Task: estimate the r2SCAN+D3(BJ) result for AgNCO (P2_1/m) (uniaxially strained by -1.5% along [100]) (remark: without LO-TO splitting).
Answer: highest optical phonon frequency at Γ 2248 1/cm
Measurements on unstrained AgNCO (P21/m) find a highest zone-centre phonon of 2152 cm⁻¹ (powder, FT-IR absorption).

Task: estimate the optB88-vdW result for VPd3 (Pm-3m) (remark: without LO-TO splitting).
Answer: highest optical phonon frequency at Γ 209 1/cm

Task: estimate the r²SCAN result for CuAl2-type Ta2Ni (I4/mcm) (+1% biaxial strain in the (100) plane).
Answer: atomic volume 15.6 Å3/atom
In the lab, unstrained Ta2Ni (I4/mcm) shows a volume of 15.55 Å³/atom (diffraction).

Task: estimate the r²SCAN result for Hf2PdSi2 (Immm) (at 3 GPa).
Answer: largest Si–ligand distance in the first coordination shell 2.412 Å and ΔV/V -1.677 %